Computed values

With r2SCAN meta-GGA, we obtain for LaLuMgIn (F-43m) a mean atomic volume of 27.8 Å^3/atom. With r²SCAN+rVV10, we obtain for Ni3RuSb3 (Cmcm) a mean atomic volume of 16.2 Å^3/atom. Calculations on ZrFeCo4Al2 (P4/mmm) with r2SCAN meta-GGA yield a mean atomic volume of 12.6 Å^3/atom. With r²SCAN+rVV10, we obtain for Nb2VS4 (Pmma) a mean atomic volume of 17.0 Å^3/atom. Calculations on TcClF3 (P-1) with r²SCAN+rVV10 yield a mean atomic volume of 16.3 Å^3/atom. Calculations on ordered ZnSe0.875S0.125 (P-42m) with HSE06 hybrid DFT yield a mean atomic volume of 22.7 Å^3/atom. With DFT (PBEsol), we obtain for Ti3VN5 (Cm) a mean atomic volume of 9.7 Å^3/atom. With r²SCAN+U, we obtain for La8Cu8MnO17 (P3m1) a mean atomic volume of 17.8 Å^3/atom. Calculations on Hf2GeO2 (C2/m) with r2SCAN meta-GGA yield a mean atomic volume of 14.4 Å^3/atom. With r²SCAN+rVV10, we obtain for HfZrSn2O6 (R3) a mean atomic volume of 17.1 Å^3/atom. Calculations on Ag2Zn2O5 (P2_1/c) with r2SCAN meta-GGA yield a mean atomic volume of 12.2 Å^3/atom. With r2SCAN meta-GGA, we obtain for Ca3Sc2Si3O12 (Ia-3d) a mean atomic volume of 11.5 Å^3/atom. As measured, Ca3Sc2Si3O12 (Ia-3d) has a volume of 11.40 Å³/atom (diffraction). Calculations on CaBi2SiO6 (P2_1) with r2SCAN meta-GGA yield a mean atomic volume of 14.1 Å^3/atom. Calculations on ordered Cd0.4Zn0.6O (P4/mmm) with r2SCAN meta-GGA yield a mean atomic volume of 11.8 Å^3/atom. With r2SCAN meta-GGA, we obtain for BaRhI6 (P-1) (NM calculation) a mean atomic volume of 46.2 Å^3/atom. Calculations on Mn3Cu2Be11 (Pm-3m) with r2SCAN meta-GGA yield a mean atomic volume of 9.4 Å^3/atom. With HSE06 hybrid DFT, we obtain for Ba4CoFeN4 (Cm) a mean atomic volume of 21.3 Å^3/atom. Calculations on FeSc2TaS6 (Cmc2_1) with r²SCAN+rVV10 yield a mean atomic volume of 19.5 Å^3/atom. Calculations on Bi2Mg10Te7 (C2) with r²SCAN+rVV10 yield a mean atomic volume of 32.9 Å^3/atom. Calculations on Mg3Mo (P4/nmm) with r2SCAN meta-GGA yield a mean atomic volume of 20.7 Å^3/atom. With r²SCAN+rVV10, we obtain for BiGeS4 (P-1) a mean atomic volume of 26.4 Å^3/atom. Calculations on Sc2Ge2Te5 (Cm) with r²SCAN+rVV10 yield a mean atomic volume of 28.6 Å^3/atom. Calculations on BaSi2 (Pbcm) with LAK yield a mean atomic volume of 32.4 Å^3/atom. Experimentally, BaSi2 (P-3m1) has a volume of 25.20 Å³/atom (diffraction). Calculations on Cu2Zn3O4 (Cc) with r2SCAN meta-GGA yield a mean atomic volume of 11.8 Å^3/atom.